DFT results

| formula | space group | system | measured | theory | remark | result |
|---|---|---|---|---|---|---|
| anti-CdI2-type dititanium oxide | P3̄m1 | +1.5% biaxial strain in the (0001) plane, other dimensions held | - | GFN1-xTB (tight binding) | - | electronic density of states near the Fermi level (within about 0.2 eV) 2.162 states/eV per atom; average band velocity magnitude at E_F 0.796 10⁵ m/s; strain energy E_s 7.806 meV per atom; average in-plane stress (tensile positive) 5.168 GPa |
| L12 Fe₃Pt | - | at 3 GPa | Fe3Pt (Cu3Au type, Pm-3m) at ambient pressure: ordered moment 2.7 μB (for Fe, 4.2 K, atomically ordered) | DFT-PBE | - | electronic density of states near the Fermi level (within about 0.2 eV) 1.075 states/eV per atom; spin polarization near the Fermi level -58.52 %; maximum spin magnetic moment on a single atom 2.673 μ_B |
| cobalt monosilicide | Fm3̄m | - | - | DFT-PBEsol | - | electronic density of states near the Fermi level (within about 0.2 eV) 0.714 states/eV per atom; average band velocity magnitude at E_F 4.489 10⁵ m/s; energy relative to the P213 phase 760.7 meV per atom |
| Zr-Al compound Zr₄Al₃ | P6/mmm | +2.4% biaxial strain in the (0001) plane | - | DFT (LDA) | - | electronic density of states near the Fermi level (within about 0.2 eV) 0.513 states/eV per atom |
| C15 TaV2 | Fd-3m | +2% uniaxial strain along [001], other dimensions held | - | DFT-PBEsol | - | electronic density of states near the Fermi level (within about 0.2 eV) 1.520 states/eV per atom; strain energy E_s 4.866 meV per atom; uniaxial stress σ (positive in tension) 5.222 GPa |
| Re2 S2 Se1 Te1 | P3m1 | - | - | PBE+D3(BJ) | - | electronic density of states near the Fermi level (within about 0.2 eV) 0.731 states/eV per atom; spin polarization near the Fermi level 12.60 %; maximum spin magnetic moment on a single atom 0.427 μ_B |
| GaAlNAs | R3m | +1.5% biaxial strain in the (0001) plane | - | rSCAN | - | electronic density of states near the Fermi level (within about 0.2 eV) 0.110 states/eV per atom |
| Co-Ni-Al compound Co₂Ni₂Al₃ | R3̄m | +2.4% biaxial strain in the (0001) plane, other dimensions held | - | DFT-PBE | - | electronic density of states near the Fermi level (within about 0.2 eV) 1.083 states/eV per atom; spin polarization near the Fermi level -41.63 %; maximum spin magnetic moment on a single atom 1.028 μ_B |
| Ti-Ta-W compound Ti₂TaW₃ | P3m1 | - | - | TPSS | - | electronic density of states near the Fermi level (within about 0.2 eV) 1.055 states/eV per atom |
| Ge2 Si2 Ta1 Ti1 | F222 | -0.75% uniaxial strain along [100] | - | DFT (LDA) | - | electronic density of states near the Fermi level (within about 0.2 eV) 0.294 states/eV per atom |
| titanium tantalum niobium carbide (TiTa₃NbC₅) | R3m | - | - | RPBE | - | electronic density of states near the Fermi level (within about 0.2 eV) 0.289 states/eV per atom |
| PbCdTe2 | R-3m | +1.2% uniaxial strain along [0001] | - | DFT (LDA) | - | electronic density of states near the Fermi level (within about 0.2 eV) 0.155 states/eV per atom; average band velocity magnitude at E_F 5.211 10⁵ m/s; strain energy E_s 0.573 meV per atom; uniaxial stress σ (positive in tension) 0.528 GPa |
| B2 ScRu | Pm3̄m | - | - | MS2 | - | electronic density of states near the Fermi level (within about 0.2 eV) 0.724 states/eV per atom; average band velocity magnitude at E_F 6.243 10⁵ m/s |
| tungsten mononitride | P6₃mc | - | - | DFT-PBEsol | - | electronic density of states near the Fermi level (within about 0.2 eV) 0.682 states/eV per atom; average band velocity magnitude at E_F 3.960 10⁵ m/s |
| Cr-Au compound CrAu₄ | I4/m | +1% uniaxial strain along [100], other dimensions held | unstrained CrAu4 (Au4X structure, I4/m): ordered moment 3.2 μB (for Cr, literature magnetic measurement) | DFT-PBE | - | electronic density of states near the Fermi level (within about 0.2 eV) 0.493 states/eV per atom; spin polarization near the Fermi level 27.99 %; maximum spin magnetic moment on a single atom 3.578 μ_B; strain energy E_s 0.712 meV per atom; uniaxial stress σ (positive in tension) 1.575 GPa |
| Ti-Mo compound TiMo | Pm3̄m | - | - | LAK | - | electronic density of states near the Fermi level (within about 0.2 eV) 1.720 states/eV per atom; average band velocity magnitude at E_F 4.345 10⁵ m/s |
| Fe-Co-Pd-Ni compound FeCoPdNi | Pmmm | +3% biaxial strain in the (100) plane, other dimensions held | - | DFT-PBE | - | electronic density of states near the Fermi level (within about 0.2 eV) 0.729 states/eV per atom; spin polarization near the Fermi level -56.74 %; maximum spin magnetic moment on a single atom 2.905 μ_B |
| Ga5 P1 Sb4 | P4/mmm | - | - | rev-vdW-DF2 | doubtful | electronic density of states near the Fermi level (within about 0.2 eV) 0.494 states/eV per atom |
| lithium zirconium molybdenum oxide (Li₂ZrMoO₄) | P6̄m2 | -3% biaxial strain in the (0001) plane | - | rVV10 | - | electronic density of states near the Fermi level (within about 0.2 eV) 0.575 states/eV per atom |
| niobium titanium silicide (NbTiSi₄) | Amm2 | - | - | DFT-PBE | - | electronic density of states near the Fermi level (within about 0.2 eV) 0.413 states/eV per atom |
| hafnium titanium silicide (HfTiSi₂) | Pmn2₁ | -0.75% biaxial strain in the (001) plane | - | DFT-PBE | - | electronic density of states near the Fermi level (within about 0.2 eV) 0.285 states/eV per atom; strain energy E_s 1.925 meV per atom; average in-plane stress (tensile positive) -2.427 GPa |
| Ni-Cu compound Ni₂Cu | I4/mmm | - | - | TPSS | - | electronic density of states near the Fermi level (within about 0.2 eV) 1.265 states/eV per atom; average band velocity magnitude at E_F 2.463 10⁵ m/s; spin polarization near the Fermi level -69.94 %; maximum spin magnetic moment on a single atom 0.490 μ_B |
| Na-Pb-Sn compound Na₂PbSn | P6₃/mmc | - | - | DFT-PBEsol | doubtful | electronic density of states near the Fermi level (within about 0.2 eV) 0.376 states/eV per atom |
| HfTaSi | Amm2 | +3% uniaxial strain along [010], other dimensions held | - | DFT-PBE | - | electronic density of states near the Fermi level (within about 0.2 eV) 0.750 states/eV per atom; strain energy E_s 9.281 meV per atom; uniaxial stress σ (positive in tension) 5.576 GPa |